SnTiO4 (I-4m2, no. 119) by r2SCANh+SOC -> calculated direct gap Eg,dir 4.005 eV
Sr2BaSb2 (P-3m1, no. 164) by WC -> calculated direct gap Eg,dir 0.857 eV
BiSbTe2I2 (Pm, no. 6) by PBEsol+D3(BJ) -> calculated direct gap Eg,dir 1.056 eV
alpha-AlAsO4, ε_biax = -0.75% in the (0001) plane by HSE -> calculated direct gap Eg,dir 6.386 eV
ordered Sn0.5Si0.5O2 (P2/c, no. 13) by BEEF-vdW -> calculated direct gap Eg,dir 2.378 eV
AlGaSc2N4 (P4/mmm, no. 123), under 2.5 GPa pressure by HSE -> calculated direct gap Eg,dir 1.924 eV
CdO (Fm-3m), -1.6% biaxial strain in the (001) plane by HISS -> calculated direct gap Eg,dir 3.451 eV, E(ε) − E(0) 4.843 meV atom⁻¹, average in-plane stress (tensile positive) -3.950 GPa [experimental value: unstrained CdO (Fm-3m): smallest direct gap = 2.2 eV]
GaInSTe (Pm, no. 6), ε_biax = +1% in the (001) plane by GGA-PBEsol -> calculated direct gap Eg,dir 1.185 eV
InZnF3 (Pm-3m) by evGW@r2SCAN -> calculated direct gap Eg,dir 5.693 eV
Al2In3P3As2 (R3m, no. 160) by r2SCAN0 -> calculated direct gap Eg,dir 2.359 eV
Ga2SrO4 (C2, no. 5) by DD-RSH-CAM -> calculated direct gap Eg,dir 6.705 eV
CuLi2KO2 (I4/mmm, no. 139) by HSE -> calculated direct gap Eg,dir 4.562 eV
AsSb3Se2Te4 (R3m, no. 160) by MN15 -> calculated direct gap Eg,dir 1.242 eV
pyroxene-type GaBiO3 by N12-SX -> calculated direct gap Eg,dir 3.488 eV
Al4PAs2Sb (P-42m) by HSE -> calculated direct gap Eg,dir 1.254 eV
rock-salt CdS (Fm-3m), +1% biaxial strain in the (111) plane by r²SCAN -> calculated direct gap Eg,dir 2.146 eV [experimental value: unstrained CdS (wurtzite, P63mc): band gap = 2.58 eV (exciton reflectance)]